Computed values

Task: estimate the DFT (PBEsol) result for cubic TaMoZn₄ [F-43m, #216] (remark: without LO-TO splitting).
Answer: highest phonon wavenumber at q = 0 (without LO–TO splitting) 360 1/cm

Task: estimate the r2SCAN meta-GGA result for orthorhombic InGa₃AlN₅ [Imm2, #44].
Answer: formation energy from the elements -0.69 eV per atom

Task: estimate the MACE-MPA-0 (machine-learned potential) result for tetragonal BaPt₂Au₄ [I4/mmm, #139] (remark: without LO-TO splitting).
Answer: highest phonon wavenumber at q = 0 (without LO–TO splitting) 146 1/cm

Q: What does PET-OMat-S+D3(BJ) (machine-learned potential) give for MgTe [Fm-3m] (+1.5% biaxial strain in the (111) plane)?
A: The average lattice thermal conductivity at room temperature is 5.434 W/mK, the in-plane (⊥ c) lattice thermal conductivity at room temperature is 5.284 W/mK, the lattice thermal conductivity κL along c at room temperature is 5.735 W/mK and the directionally averaged lattice thermal conductivity at room temperature without isotope scattering is 5.549 W/mK.

Q: What does r2SCAN+D3(BJ) give for trigonal Hf₂SnS₃Se₃ [P3m1, #156] (under biaxial strain of +3% in the (0001) plane)?
A: The lattice parameter a is 3.812 Å, the lattice parameter c is 17.86 Å, the theoretical density is 5.976 g/cm³, the avg. NN distance rNN is 2.635 Å, the shortest S nearest-neighbour distance is 2.569 Å and the distance from S to its farthest first-shell neighbor is 2.613 Å.

Task: estimate the r2SCAN+rVV10 result for rhombohedral Ge₂Bi₂S₅ [R3m, #160] (remark: without LO-TO splitting).
Answer: highest phonon wavenumber at q = 0 (without LO–TO splitting) 285 1/cm

Q: What does evGW0@r2SCAN give for cubic boron arsenide [F-43m, #216] (ε_[001] = -1%, uniaxial)?
A: The computed bandgap energy is 1.82 eV.
Measurements on unstrained BAs (cubic, F-43m) find a band gap of 1.81 eV.

Q: What does PET-MAD-S 1.6 (machine-learned potential) give for cubic tin(II) telluride (ε_[110] = +3%, uniaxial) (remark: without LO-TO splitting)?
A: The highest phonon wavenumber at q = 0 (without LO–TO splitting) is 25 1/cm.
In the lab, unstrained SnTe (rock salt, Fm-3m) shows a zone-centre TO phonon of 3.2 meV (4 K).

Task: estimate the DFT (PBEsol) result for trigonal CaAl₂SiSn [P3m1, #156].
Answer: computed bandgap energy 0.00 eV

Task: estimate the r2SCAN meta-GGA result for orthorhombic Zr₃VN₄ [Pmm2, #25] (lattice parameters set to Zr₃TiN₄ values).
Answer: ρ(300 K) 73.9 μΩ cm

Q: What does ωB97X give for GaAl2N3 [I4/mmm] (-1.6% biaxial strain in the (001) plane)?
A: The computed bandgap energy is 8.96 eV.
Experimentally, GaAl2N3 (alloy, P63mc) has a band gap of 4.87 eV (film, optical transmittance and reflectance).

Q: What does LAK give for chalcopyrite AGSe?
A: The computed smallest direct gap is 1.093 eV.
Measurements on AgGaSe2 (I-42d) find a band gap of 1.8 eV (chalcopyrite, 298 K, direct).